Calculated properties

Q: What does r²SCAN+rVV10 give for titanium orthosilicate in Cmmm?
A: The theoretical lowest direct band-gap energy E<sub>dir</sub> is 1.436 eV.

Q: What does GW (G0W0@r²SCAN) give for Cu<sub>2</sub>AlBSe<sub>4</sub> in I-4 (under uniaxial strain of +1.5% in the [001] direction)?
A: The theoretical lowest direct band-gap energy E<sub>dir</sub> is 2.241 eV.

Task: estimate the DD-RSH-CAM result for Na2BeGeSe3S in P1 (+1.5% biaxial strain in the (001) plane).
Answer: theoretical lowest direct band-gap energy E<sub>dir</sub> 3.773 eV

Task: estimate the PBE0 result for Ag<sub>2</sub>CdSiTe<sub>4</sub> in I-42m (at the lattice parameters of Ag<sub>2</sub>ZnSiTe<sub>4</sub>).
Answer: theoretical lowest direct band-gap energy E<sub>dir</sub> 1.844 eV

Task: estimate the HSE06 hybrid DFT result for Cs<sub>4</sub>OI<sub>2</sub> in I4/mmm.
Answer: theoretical lowest direct band-gap energy E<sub>dir</sub> 2.010 eV

Q: What does HSE06 hybrid DFT give for In<sub>2</sub>Ga<sub>3</sub>AlSb<sub>6</sub> in Pmm2?
A: The theoretical lowest direct band-gap energy E<sub>dir</sub> is 0.601 eV.

Task: estimate the LAK result for Rb2TeCl4I2 in I4/m (on the lattice of Cs2TeCl4I2).
Answer: theoretical lowest direct band-gap energy E<sub>dir</sub> 2.336 eV

Q: What does rev-vdW-DF2 give for Sr6SiO8 in Fm-3m?
A: The theoretical lowest direct band-gap energy E<sub>dir</sub> is 1.602 eV.

Task: estimate the HSE06 hybrid DFT result for CdHgS<sub>2</sub> in I-42d.
Answer: theoretical lowest direct band-gap energy E<sub>dir</sub> 1.237 eV

Q: What does DFT (PBEsol) give for Ga3Al4P7 in I-4m2 (on the lattice of Ga3Al4As7)?
A: The theoretical lowest direct band-gap energy E<sub>dir</sub> is 1.481 eV.

Q: What does DD-r²SCANH give for BeCdZnS<sub>3</sub> in Cm?
A: The theoretical lowest direct band-gap energy E<sub>dir</sub> is 3.872 eV.

Q: What does HSE06 hybrid DFT give for CsTiO<sub>6</sub>I in P312 (-1% biaxial strain parallel to (0001))?
A: The theoretical lowest direct band-gap energy E<sub>dir</sub> is 3.808 eV.

Q: What does MN15 give for GaAl<sub>3</sub>N<sub>4</sub> in R-3m (-3% biaxial strain parallel to (0001))?
A: The theoretical lowest direct band-gap energy E<sub>dir</sub> is 7.938 eV.
Measurements on Al0.75Ga0.25N (alloy, wurtzite, P63mc) find a band gap of 5.25 eV (film, 300 K, deep-UV photoluminescence).

Task: estimate the HSE06 hybrid DFT result for NaLiAgP in F-43m.
Answer: theoretical lowest direct band-gap energy E<sub>dir</sub> 0.737 eV

Q: What does DFT (PBEsol) give for Cs<sub>2</sub>SrHgCl<sub>6</sub> in Fm-3m?
A: The theoretical lowest direct band-gap energy E<sub>dir</sub> is 3.076 eV.

Task: estimate the HSE06 hybrid DFT result for CdHgSe<sub>2</sub> in Cm (-1.5% biaxial strain parallel to (001)).
Answer: theoretical lowest direct band-gap energy E<sub>dir</sub> 0.670 eV

Q: What does DFT (PBEsol) give for CdZn5S5Se in P3m1?
A: The theoretical lowest direct band-gap energy E<sub>dir</sub> is 1.235 eV.

Q: What does PBE0+SOC give for RbNaZrF<sub>6</sub> in P312?
A: The theoretical lowest direct band-gap energy E<sub>dir</sub> is 10.08 eV.

Task: estimate the HSE06 hybrid DFT result for CdAl<sub>4</sub>As<sub>4</sub>Te in R3m.
Answer: theoretical lowest direct band-gap energy E<sub>dir</sub> 1.562 eV and harmonic mean of the directional hole effective masses 0.376 m_0

Q: What does M06-SX give for Ga<sub>3</sub>PSb<sub>2</sub> in I-4m2?
A: The theoretical lowest direct band-gap energy E<sub>dir</sub> is 0.935 eV.

Q: What does r2SCAN meta-GGA give for Sr<sub>2</sub>AuAs in Fm-3m (at the lattice parameters of Ba<sub>2</sub>AuAs)?
A: The theoretical lowest direct band-gap energy E<sub>dir</sub> is 0.927 eV.

Task: estimate the HSEsol result for Mg<sub>3</sub>ZnS<sub>2</sub>Se<sub>2</sub> in R3m.
Answer: theoretical lowest direct band-gap energy E<sub>dir</sub> 3.040 eV

Q: What does HSE06 hybrid DFT give for LuScGe2O7 in C2?
A: The theoretical lowest direct band-gap energy E<sub>dir</sub> is 5.939 eV.

Q: What does DFT (PBEsol) give for cadmium orthosilicate in C2/m?
A: The theoretical lowest direct band-gap energy E<sub>dir</sub> is 0.892 eV.